Within PBEsol, Cs4TeHI [I4mm] is found to have a volume of 45 Å³/atom.

Within TPSSh, monoclinic MgZn₂HgSTe₃ [Pm] is found to have a volume of 29 Å³/atom.

Within r²SCAN+D3(BJ), monoclinic HfZrVS₆ [Cm] is found to have a volume of 21 Å³/atom.

tetragonal Sc₂PdAg [P4/mmm] was studied in r2SCAN, where its volume equals 19 Å³/atom.

monoclinic HfLi₂Au₂Hg [Cm] was studied in MACE-MPA-0 (machine-learned potential) (remark: doubtful: it relaxed to a cell whose proportions differ from the given one's by over 8%), where its volume equals 19 Å³/atom.

monoclinic Cd₂Si₂Sb₃As [C2] was studied in r2SCAN, where its volume equals 29 Å³/atom.

tetragonal WFePt₂ [P4/mmm] was studied in r2SCAN, where its volume equals 15 Å³/atom.

Within PBEsol, cubic ErCu₂In [Fm3̄m] is found to have a volume of 17 Å³/atom. In experiments on it, the volume is 17.58 Å³/atom (diffraction).

orthorhombic SiGe [Pmma] was studied in PBEsol, where its volume equals 21 Å³/atom.

AsP3 [R3] was studied in HSE06, where its volume equals 20 Å³/atom.

Cr4Rh4Ni5 [I4/m] was studied in PET-OMat-S (machine-learned potential), where its volume equals 12 Å³/atom.

trigonal NiPt₂I₉ [P321] was studied in MACE-MPA-0 (machine-learned potential), where its volume equals 34 Å³/atom.

Within LDA, alpha-B [R-3m] is found to have a volume of 7 Å³/atom. When it is measured, the volume is 7.32 Å³/atom (diffraction).

monoclinic Ti₄Sb₄TeSe₃ [C2] was studied in r2SCAN, where its volume equals 22 Å³/atom.

CsLiTeBr4Cl2 [C2] was studied in mBEEF (remark: doubtful: the cell isn't fully relaxed), where its volume equals 37 Å³/atom.

monoclinic Hg₃CdSeSTe₂ [Pm] was studied in PET-OMat-S (machine-learned potential), where its volume equals 33 Å³/atom.

Within PBEsol, tetragonal SrAgTeF [P4/nmm] is found to have a volume of 22 Å³/atom.

Within PET-OMat-S (machine-learned potential), orthorhombic CaRhBi [Pnma] is found to have a volume of 24 Å³/atom.

Within r²SCAN+rVV10, orthorhombic CoCuInBi [Pmn2₁] is found to have a volume of 17 Å³/atom.

monoclinic SiC₃N₄ [Pm] was studied in PBEsol, where its volume equals 7 Å³/atom.

Within PET-MAD-S 1.6 (machine-learned potential), cubic Ca₄Po₃Te [Pm3̄m] is found to have a volume of 34 Å³/atom.

rhombohedral K₄FeOsRu₂O₁₂ [R3m] was studied in PBEsol (remark: doubtful), where its volume equals 12 Å³/atom.

Within PBEsol, tetragonal Ga₃Fe₅N [I4mm] is found to have a volume of 11 Å³/atom.

Within r2SCAN, tetragonal YCuAs₂ [I4/mmm] is found to have a volume of 19 Å³/atom. In experiments on YCuAs2 (P4/nmm), the volume is 18.67 Å³/atom (293 K, diffraction).

RuCo3Ni3 [R3m] was studied in SevenNet-0 (machine-learned potential), where its volume equals 11 Å³/atom.

monoclinic Ti₂MoCo₂IrSi₃ [Pm] was studied in PET-OMat-S (machine-learned potential), where its volume equals 13 Å³/atom.

trigonal Hg₃Mg₆SeS₅Te₃ [P31m] was studied in HSE06, where its volume equals 27 Å³/atom.

Within PBEsol, Mg3Pb3Cu4In4 [C2/m] is found to have a volume of 21 Å³/atom.

orthorhombic Ca₄BiTe₂Br [Cccm] was studied in PBEsol, where its volume equals 31 Å³/atom.

monoclinic Cu₂GeO₃ [Cc] was studied in MACE-MPA-0 (machine-learned potential), where its volume equals 13 Å³/atom.

cubic CaLaAuZn [F4̄3m] was studied in PET-OMAD-S (machine-learned potential), where its volume equals 24 Å³/atom.

Co3Cu [P-6m2] was studied in PET-OMat-S (machine-learned potential), where its volume equals 11 Å³/atom.